Compound & Symmetry & System & experimental value & Method & Remark & Result \\
\hline
Mg1 Nb2 Rh3 & P4/mmm & (101) face, 11.2 Å thick & - & optB88-vdW & - & vacuum work function 4.35 eV \\
Ca1 Ga1 In3 Ti2 & Fmm2 & - & - & GGA-PBEsol & - & near-Fermi-level density of states (DOS, window half-width ≈ 0.4 eV) 0.814 states/eV per atom; modulus of rigidity (Hill average) 45.54 GPa; aggregate Young's modulus Y (VRH) 114.6 GPa; highest Γ-point phonon frequency of the simulation cell 239.8 cm^-1; mixing enthalpy with respect to I4/mmm CaTi$_{2}$Ga$_{4}$ and I4/mmm CaTi$_{2}$In$_{4}$ 16.64 meV/atom; Voigt-Reuss-Hill Poisson ratio ν$_{VRH}$ 0.259 \\
TiCrIrZn & F-43m & - & - & HSE12 & - & magnetic moment 0.75 μB/atom \\
Sn3CuO4 & - & sheet & - & HSE & doubtful & vacuum work function 4.71 eV \\
Hg1 Te2 Zn1 & I-42d & (110) face, 8.9 Å thick & - & r²SCAN+rVV10 & - & VBM depth below vacuum 5.28 eV \\
C1 Si2 & I-4m2 & neutral Si vacancy defect (VSi) (next to 2 C), supercell size: 54 atoms & - & GFN1-xTB (tight binding) & - & near-Fermi-level density of states (DOS, window half-width ≈ 0.4 eV) 0.127 states/eV per atom \\
Cd1 Ni4 Yb1 & F-43m & substitutional Cu impurity at the Ni site (CuNi), substituted fraction x = 1/16 & - & r²SCAN & 4f moments left out & near-Fermi-level density of states (DOS, window half-width ≈ 0.4 eV) 0.849 states/eV per atom; spin polarisation of the electronic states near the Fermi level -41.55 %; max. atomic spin moment m$_{s}$ 0.409 μ_B \\
C1 Nd1 P1 Ru2 & Cmcm & - & - & r²SCAN & - & near-Fermi-level density of states (DOS, window half-width ≈ 0.4 eV) 0.483 states/eV per atom; spin polarisation of the electronic states near the Fermi level 20.35 %; max. atomic spin moment m$_{s}$ 2.752 μ_B \\
La1 Se1 Sn1 & P4/nmm & - & - & PET-OMat-S (machine-learned potential) & - & average volume per atom 28.6 Å³/atom \\
Pd4AuIn3 & P4/mmm & neutral In-on-Pd antisite (site 2 of 2), 32-atom cell & - & GGA-PBEsol & - & near-Fermi-level density of states (DOS, window half-width ≈ 0.4 eV) 0.344 states/eV per atom \\
Pd1 Se2 & P2$_{1}$/c & substitutional Te impurity at the Se site (TeSe), x_Te = 6.25% & undoped Pd1 Se2 (layered pentagonal, Pbca): band gap = 0.5 eV (optical transmission and reflection) & rev-vdW-DF2 & - & calculated max. energy gap near E$_{F}$ 0.223 eV; calculated energy gap between occupied and unoccupied states 0.223 eV \\
La5 Mg4 Sr1 & P4/mmm & neutral Mg vacancy defect (VMg) (site 1 of 2), 40-atom cell, μ$_{i}$ = μ$_{i}$(pure element) & - & r²SCAN+SOC & doubtful: it includes the strain energy of another functional's geometry & defect formation enthalpy ΔH$_{f}$ 1.32 eV \\
Ba1 Ge6 Ir4 & I-42m & - & - & SevenNet-0 (machine-learned potential) & doubtful: the cell is unstable against strain in DFT & second-order elastic constant C$_{44}$ 33.11 GPa; Voigt-Reuss-Hill Poisson ratio ν$_{VRH}$ 0.413; longitudinal sound velocity v$_{l}$ (polycrystalline) 3.829 km/s; polycrystalline shear wave velocity 1.472 km/s; θ$_{D}$ from the mean sound velocity 185.6 K \\
Sb6 Y5 Zr1 & C2/m & (010) face, 12.8 Å thick & - & r²SCAN & - & near-Fermi-level density of states (DOS, window half-width ≈ 0.2 eV) 0.306 states/eV per atom \\
C2 Nb1 Ta1 & P4/nmm & (100) face, 4.7 Å thick & - & r²SCAN+SOC & - & near-Fermi-level density of states (DOS, window half-width ≈ 0.2 eV) 0.589 states/eV per atom \\
wurtzstannite Cu$_{2}$HgGeS$_{4}$ & - & substitutional Bi impurity at the Ge site (BiGe), substituted fraction x = 1/4 & - & r²SCAN+SOC & doubtful: it includes the strain energy of another functional's geometry & substitution energy E$_{sub}$ 1.71 eV \\
Sr4Pt2Au & R-3m & - & - & GGA-PBEsol & - & calculated band gap 0.00 eV \\
Cd1 Li2 O4 Si1 & Pmn2$_{1}$ & substitutional B impurity at the Si site (BSi), substituted fraction x = 1/4 & - & mBJ & - & net spin magnetization integrated over the cell 1 μ_B; max. atomic spin moment m$_{s}$ 0.638 μ_B \\
C1 Fe2 Si2 Y2 & C2/m & - & - & HSE & - & near-Fermi-level density of states (DOS, window half-width ≈ 0.4 eV) 0.287 states/eV per atom \\
monoclinic NiWO$_{4}$ & - & (010) face, 11.2 Å thick & - & r²SCAN+rVV10 & not the ground state & magnetic moment 0.33 μB/atom \\
montroydite (HgO) & - & substitutional Bi impurity at the Hg site (BiHg), substituted fraction x = 1/16 & - & HSE06+D3(BJ) & doubtful: it includes the strain energy of another functional's geometry & substitution energy E$_{sub}$ -0.50 eV \\
Ba1 Bi1 Hg1 Na1 & F-43m & (110) face, 5.7 Å thick & - & HSE & - & surface energy γ 0.33 J/m2 \\
Ba1 Hf1 Se3 & Cmcm & (001) face, 5.2 Å thick & - & GGA-PBEsol & - & calculated minimum direct band gap 1.462 eV \\
Cu2 Ga1 Zr1 & Fm-3m & (110) face, 4.3 Å thick & - & rev-vdW-DF2 & doubtful: it includes the strain energy of another functional's geometry & surface energy γ 1.61 J/m2 \\
C5 Hf1 Nb2 Ta2 & C2/m & (010) face, 9.0 Å thick & - & GGA-PBEsol & - & vacuum work function 3.58 eV \\
Ba1 P1 Sb2 & C2/m & - & - & HSE & - & calculated max. energy gap near E$_{F}$ 0.326 eV; calculated energy gap between occupied and unoccupied states 0.326 eV \\
Cs3Na3As2 & R-3m & - & - & SCAN & - & calculated band gap 0.56 eV \\
theta-CuGa$_{2}$ & - & substitutional Ni impurity at the Cu site (NiCu), substituted fraction x = 1/8 & - & GGA-PBEsol & doubtful & substitution energy E$_{sub}$ -0.76 eV \\
Ge7S3Se4 & Cm & neutral Ge vacancy (site 5 of 7), 42-atom cell, from the pure elements & - & optB88-vdW & doubtful: it includes the strain energy of another functional's geometry & defect formation enthalpy ΔH$_{f}$ 0.65 eV \\
Pt2B & P63/mmc & Pd substituting for Pt, 1 in 16 & - & SCAN+rVV10 & doubtful: it includes the strain energy of another functional's geometry & substitution energy E$_{sub}$ -0.13 eV \\
Al2 La1 Si1 Zn1 & I4mm & neutral La vacancy defect (VLa), supercell size: 25 atoms & - & WC & - & near-Fermi-level density of states (DOS, window half-width ≈ 0.4 eV) 0.422 states/eV per atom \\
Ca1 P1 Pt1 & P-6m2 & - & - & r²SCAN & - & near-Fermi-level density of states (DOS, window half-width ≈ 0.4 eV) 0.389 states/eV per atom \\